According to DFT-LDA, Hf2Sn [#139] has a ΔE_f of -0.38 eV per atom. At the r2SCAN meta-GGA level, In4N3P [#6] shows a lowest zone-centre optic mode frequency (negative when imaginary) of 63.06 cm⁻¹. At the DFT (PBEsol) level, chalcopyrite MgSiN2 (at 5 GPa) shows a calculated lowest direct bandgap of 3.549 eV. In experiments on MgSiN2 (Pna21), the smallest direct gap is 6.35 eV (film, optical transmittance). At the AM05 level, PdSi [P4/nmm] shows a volume of 13.8 Å^3/atom. Experimentally, PdSi (Pnma) has a volume of 14.51 Å³/atom (diffraction). According to PBEsol+DMFT, CrCuTe4 [P2/m] has a maximum dynamically screened moment of a d shell in the paramagnetic state of 3.376 Bohr magnetons and a largest instantaneous d-electron local moment of 3.594 Bohr magnetons. According to DFT (PBEsol), Li2NaZnF6 [#225] has a volume of 13.0 Å^3/atom. At the r²SCAN+D3(BJ) level, 1T-ZrTe2 [#164] (+1% uniaxial strain along [11-20]) shows a lowest zone-centre optic mode frequency (negative when imaginary) of 104.2 cm⁻¹. At the r2SCAN meta-GGA level, SrMgNBr [R-3m] shows an orientationally averaged effective hole mass (harmonic average) of 0.989 m₀. According to r2SCAN meta-GGA, Lu2TeSeH2 [#187] (2 + 2 superlattice) has a relative permittivity ε_r (electronic contribution, averaged over directions) of 9.145 and a long-wavelength refractive index n_∞ averaged over polarisation directions of 3.024. At the HSE06+D3(BJ) level, H4SnP2F2 [#12] shows a ΔE_f of -0.67 eV per atom. According to PET-MAD-S 1.6 (machine-learned potential), ScHfZr2 [#65] has a Hill shear modulus of 21.85 GPa, a VRH-averaged elastic modulus E of 59.14 GPa, a ν_VRH of 0.353, a longitudinal wave velocity of the polycrystalline aggregate of 3.662 km s⁻¹, a polycrystalline transverse sound velocity of 1.744 km s⁻¹ and a Debye temperature Θ_D from the average sound velocity of 204.0 K. According to r2SCAN meta-GGA, YOs2Al2B [#123] has a ΔE_f of -0.60 eV per atom. According to r2SCAN meta-GGA, Hf2SnSiO8 [Cmm2] has a volumetric mass density of 7.842 g cm⁻³, a mean nearest-neighbour distance of 1.914 Å, a lattice constant a of 6.555 Å, a cell length b of 6.600 Å, a cell length c of 6.184 Å and a mean distance d_avg of the 6 nearest atoms from the Si site of 1.823 Å. According to DFT (PBEsol), PtCd5 [#65] (remark: without LO-TO splitting) has a highest phonon wavenumber at q = 0 (without LO–TO splitting) of 151 cm⁻¹. At the rSCAN level, Ag5Sn [#155] shows a volume of 18.2 Å^3/atom. According to PET-MAD-S 1.6 (machine-learned potential), IrAlCu6 [#123] has a Hill shear modulus of 55.57 GPa, a VRH-averaged elastic modulus E of 149.0 GPa, an elastic stiffness coefficient c11 of 200.2 GPa, an elastic stiffness coefficient c12 of 115.9 GPa, an elastic stiffness coefficient c13 of 147.8 GPa and an elastic stiffness coefficient c33 of 178.3 GPa.